## ZrV3O9 in Cc, (010) surface
r²SCAN+U results
adsorption energy of H2O on a metal or metalloid ion: -1.16 eV
adsorption energy of NH3 on a metal or metalloid ion: -1.63 eV
adsorption energy of H2O on a metal or metalloid ion less that of NH3: 0.47 eV

## Ti<sub>3</sub>AlN<sub>2</sub> MAX phase, nonmagnetic calculation
DFT-r2SCAN results
computed band gap: 0.00 eV

## B-Ta2O5 in C2/c
DFT-r2SCAN results
net magnetic moment: 0.00 μB per atom

## Mo<sub>3</sub>Zn<sub>2</sub>O<sub>8</sub> in P6<sub>3</sub>mc
QSGW results
computed band gap: 3.48 eV
experiment: band gap 1.75 eV (polar hexagonal A2Mo3O8 (kamiokite type), single crystal, optical transmittance)

## Ni<sub>4</sub>La<sub>3</sub>P<sub>4</sub>(001) surface in Immm, nonmagnetic calculation
DFT-r2SCAN results
surface energy: 1.18 J/m²

## Ti2V4O9 in P-3c1
r²SCAN+rVV10 results
formation energy: -2.96 eV per atom

## ZnCdTe<sub>2</sub>(102) surface in I-42d
the study of adsorption in HSE06 (starting from r²SCAN+rVV10's structures) results
adsorption energy of CO by HSE06: -0.16 eV

## Pd<sub>2</sub>Sr<sub>3</sub>P<sub>3</sub> in Cmcm
DFT-r2SCAN results
volume: 22.7 Å³ per atom